PBE run on tetragonal scheelite NaO4I, +3% isotropic strain within the (001) plane finished: average volume per atom = 15.5 A^3/atom [observed: unstrained NaO4I (I41/a): volume 14.18 Å³/atom (diffraction)]
PBE run on GeSi5 (C2/m) finished: calculated bandgap = 0.36 eV
PBEsol run on MnNiF4 (No. 65), +1% isotropic strain within the (001) plane finished: net magnetization = 0.50 Bohr magnetons per atom
PBEsol run on indium nitride (InN), under uniaxial strain of -1% in the [0001] direction finished: mean lateral strain ε_lat = 0.286 %
MS2 run on BiTaSe4, 2D sheet, εyy = +1%, other strain components zero, y in-plane and ⊥ shortest lattice vector finished: work function Φ = 5.63 eV
PBE run on PtCu5 (P2/m) finished: mean distance between the copper site and the 12 closest atoms = 2.619 Å
rSCAN run on D019 V3Sn (No. 194) (remark: doubtful: it includes the strain energy of another functional's geometry) finished: enthalpy of formation = -0.06 eV/atom [observed: V3Sn (cubic, Pm-3n): formation enthalpy -66.9 kJ/mol (298 K)]
PBE run on ordered SnSe0.5Te0.5 (No. 166), under uniaxial strain of +3% in the [1-100] direction finished: average volume per atom = 30.6 A^3/atom
revPBE run on Sc2InGaO6 (R3) (remark: doubtful) finished: hole effective mass mh* harmonically averaged over directions = 1.492 m_e
PET-OMAD-S (machine-learned potential) run on Hg2Mg2S3Se (No. 156) (remark: without LO-TO splitting) finished: highest phonon wavenumber at q = 0 (without LO–TO splitting) = 341 cm^-1
r²SCAN run on ordered Ge0.25Si0.75O2 (No. 71), +3% biaxial (010) strain at constant perpendicular cell length (remark: without LO-TO splitting) finished: highest phonon wavenumber at q = 0 (without LO–TO splitting) = 871 cm^-1
PBEsol run on Ga4PAs2Sb (No. 25) finished: unit cell dimension a = 4.046 Å, b-axis lattice constant = 8.104 Å, cell length c = 5.689 Å, density = 5.177 g/cm^3, mean nearest-neighbour (NN) spacing = 2.428 Å
r²SCAN run on RuIr3Si8 (No. 12) (remark: doubtful: it includes the strain energy of another functional's geometry) finished: enthalpy of formation = -0.45 eV/atom
r²SCAN run on γ-HMnO2 (No. 14), at p = 16 GPa finished: unit cell dimension a = 5.098 Å, b-axis lattice constant = 5.021 Å, cell length c = 5.155 Å, density = 4.827 g/cm^3, mean nearest-neighbour (NN) spacing = 1.344 Å, minimum distance from H to its nearest neighbors = 1.047 Å [observed: HMnO2 (P21/c): a = 5.3, b = 5.278, c = 5.307 Å (on the paper's own axes); HMnO2 (manganite, P21/c) at ambient pressure: density 4.3 g/cm³ (specific gravity)]
r²SCAN run on CaSb2Co2O7 (No. 5) finished: net magnetization = 0.00 Bohr magnetons per atom
PBE run on CsRbSnBr3I3 (C2) finished: enthalpy of formation = -1.35 eV/atom
MACE-MPA-0 (machine-learned potential) run on ordered AuIn0.5Al1.5 (No. 42) finished: bulk modulus B0 = 85 GPa
PET-OMAD-S (machine-learned potential) run on Cs2TiCl3Br3 (No. 160), at p = 1.5 GPa finished: average volume per atom = 28.6 A^3/atom
PBE run on Ti2PdZn (P4/mmm), -3% biaxial strain in the (001) plane, other dimensions held finished: calculated bandgap = 0.00 eV
PBE run on Ta2TiSi6 (No. 21) finished: density = 7.337 g/cm^3, mean nearest-neighbour (NN) spacing = 2.577 Å, unit cell dimension a = 4.773 Å, b-axis lattice constant = 8.295 Å, cell length c = 6.611 Å, mean distance between the titanium site and the 10 closest atoms = 2.692 Å
SevenNet-l3i5 (machine-learned potential) run on Mg3In2O5F2 (No. 139) finished: bulk modulus B0 = 122 GPa
PBEsol run on calcium stannate (CaSnO3) (No. 221), lattice fixed to that of SrSnO3 finished: electron band mass = 0.20 m_e
PBE+D3(BJ) run on ordered WS1.5Se0.5 (No. 8), +2% biaxial (100) strain at constant perpendicular cell length finished: mean nearest-neighbour (NN) spacing = 2.441 Å, minimum distance from S to its nearest neighbors = 2.415 Å, maximum first-shell S–neighbour separation r_max = 2.428 Å
PBE run on sodium tetraiodoindate (NaInI4), 2D sheet finished: E_vac − E_CBM = 4.91 eV
PBEsol run on cubic Laves phase LuAl2 (No. 227) finished: calculated bandgap = 0.00 eV [observed: band gap 0 eV (C15 (Cu2Mg type), a metal, no gap)]
PBE run on CuAl (No. 123) finished: average volume per atom = 13.5 A^3/atom [observed: CuAl (C2/m): volume 14.03 Å³/atom (diffraction)]
PBEsol run on CaHfAl5Sb5 (No. 8), +0.5% isotropic strain within the (010) plane finished: maximum first-shell Sb–neighbour separation r_max = 3.647 Å, strain perpendicular to the (010) plane = -0.466 %
LDA run on cesium chloride (CsCl) (No. 221), -4.5% biaxial (110) strain at constant perpendicular cell length finished: ΔE vs. the undeformed cell = 29.70 meV/atom, half-trace of the in-plane stress tensor (compression negative) = -3.750 GPa
PET-OMAD-S (machine-learned potential) run on ordered CsCl0.5Br0.5 (No. 123) finished: average volume per atom = 35.8 A^3/atom
PBE run on CaGa2P2 (No. 194), at p = 1 GPa finished: ΔV/V = -1.518 %
rSCAN run on TiTaWVC2 (No. 6), under uniaxial strain of +2.25% in the [100] direction finished: density of states N(E) averaged over approximately EF ± 0.4 eV = 0.428 states/eV per atom
HSE06@PBE run on rhombohedral lanthanum oxyfluoride (No. 166) finished: calculated bandgap = 6.49 eV